Computed values

Crystal & Symmetry & System & Method & Remark & Result & experimental value \\
\hline
MgCN2 & Pnma & at 1.5 GPa & rMS-RPBEl & - & volume 10.8 Å^3/atom & - \\
Ti3Nb2Au & P4/mmm & - & DFT-PBEsol & doubtful & phonon-limited basal-plane resistivity at 300 K 53.48 μΩ cm; phonon-limited resistivity along the c axis at 300 K 154.7 μΩ cm; total EPC strength λ 1.488; electronic mean free path at T = 300 K 1.159 nm & - \\
LaAg2Al2 & I4/mmm, tetragonal & - & DFT-PBEsol & - & elastic stiffness coefficient c33 113.8 GPa; elastic stiffness coefficient c44 36.57 GPa; ν (Hill average) 0.337; longitudinal acoustic velocity (polycrystalline average) 4.399 km s⁻¹; S-wave velocity of the polycrystalline material 2.182 km s⁻¹; ΘD (elastic) 264.7 K & - \\
Ga2Al3P3Sb2 & R3m, rhombohedral & - & SevenNet-l3i5 (machine-learned potential) & without LO-TO splitting & top zone-centre optical mode 392 1/cm & - \\
ilmenite-type ZnTiO3 & R-3, rhombohedral & biaxial ε∥ = -1.2%, (0001) plane & LDA+U & - & calculated minimum direct band gap 3.290 eV & unstrained ZnTiO3 (R-3): band gap = 3.1 eV \\
Pb2Zn2SSe3 & R3m, rhombohedral & constrained to the Hg2Zn2SSe3 lattice & DFT (LDA) & - & calculated minimum direct band gap 0.859 eV & - \\
MoF2Cl2 & P2/c, monoclinic & at 4.5 GPa & hybrid DFT (HSE06) & - & calculated band gap Eg 1.60 eV & - \\
LaMg4Ge3 & P4/mmm, tetragonal & - & DFT-PBEsol & - & bulk modulus K 60 GPa & - \\
CsRb2KH4 & P4/mmm, tetragonal & biaxial ε∥ = -1.5%, (001) plane & hybrid DFT (HSE06) & - & unit-cell parameter a 5.981 angstrom; c 6.098 angstrom; mass per unit volume 2.641 g/cc; mean distance to the closest neighbouring atom 2.990 angstrom; shortest H–neighbor distance in the first coordination shell 2.990 angstrom; first-shell H bond distance (max.) 3.049 angstrom & - \\
Ge2C3 & C2/m, monoclinic & constrained to the Si2C3 lattice & hybrid DFT (HSE06) & doubtful: two programs disagree under PBEsol & calculated band gap Eg 1.20 eV & - \\
ScCoPtAg & Pmmm, orthorhombic & - & DFT (r2SCAN) & - & magnetic moment 0.28 μB/atom & - \\
Sr6Ca2N4Se & R3m, rhombohedral & +1.6% biaxial strain parallel to (0001), zero out-of-plane strain & DFT-PBEsol & - & calculated minimum direct band gap 0.344 eV & - \\
SrMnCoP2 & I-4m2 & - & DFT (r2SCAN) & - & N(E) within ~0.2 eV of EF 0.498 states/eV per atom; polycrystalline shear modulus in the Voigt-Reuss-Hill approximation 60.43 GPa; Hill-averaged Young's modulus 150.1 GPa; elastic stiffness coefficient c11 228.5 GPa; elastic stiffness coefficient c12 62.10 GPa; elastic stiffness coefficient c13 62.87 GPa & - \\
BeGaAlSe4 & I-4, tetragonal & biaxial ε∥ = -0.8%, (001) plane & DFT-PBEsol & without LO-TO splitting & top zone-centre optical mode 492 1/cm & - \\
InSn & P4/mmm, tetragonal & ε_[100] = -2%, uniaxial & DFT (r2SCAN) & doubtful: the k-mesh, or the interpolation on it, may be too coarse & volume 26.7 Å^3/atom & - \\
Ag5BrI4 & I4/mmm & - & hybrid DFT (HSE06) & - & calculated band gap Eg 1.86 eV & - \\
ZnMoO4 & P2/c & -4.5% biaxial strain in the (100) plane, other dimensions held & DFT (r2SCAN) & without LO-TO splitting & top zone-centre optical mode 929 1/cm & unstrained ZnMoO4 (P2/c): highest zone-centre phonon = 878 cm⁻¹ (powder, FT-Raman) \\
Ga2Se2Te & I4_1md, tetragonal & biaxial ε∥ = +1.5%, (100) plane & DFT-PBEsol & - & E(ε) − E(0) 2.021 meV per atom; mean in-plane normal stress in the tension-positive convention 0.752 GPa & - \\
Cu2MgGeSe4 & I-42m, tetragonal & constrained to the Cu2CdGeSe4 lattice & LAK & - & calculated band gap Eg 0.66 eV & - \\
CaAu2Si2 & I4/mmm, tetragonal & - & DFT (r2SCAN) & - & electron-phonon resistivity at 300 K 12.8 μΩ cm & - \\
HgTe & Pmmn, orthorhombic & - & DFT-PBEsol & - & mass per unit volume 7.257 g/cc; mean distance to the closest neighbouring atom 2.790 angstrom; unit-cell parameter a 4.601 angstrom; b-axis lattice constant 14.44 angstrom; c 6.783 angstrom; mean distance d_avg of the 4 nearest atoms from the Te site 2.851 angstrom & HgTe (F-43m): density = 8.17 g/cm³ \\
NaCaAs & F-43m, cubic & - & DFT (LDA) & - & volume 26.0 Å^3/atom & - \\
Ga2TeSe & P-6m2, hexagonal & +2.4% strain along the [11-20] axis, no transverse cell relaxation & PET-OMAD-S+D3(BJ) (machine-learned potential) & - & wavenumber of the lowest-lying optical phonon at the Brillouin zone centre (negative if imaginary) 23.94 1/cm & - \\
Ca2MgCd3Sb4 & Cm & - & DFT (LDA) & - & heat of formation -0.55 eV per atom & - \\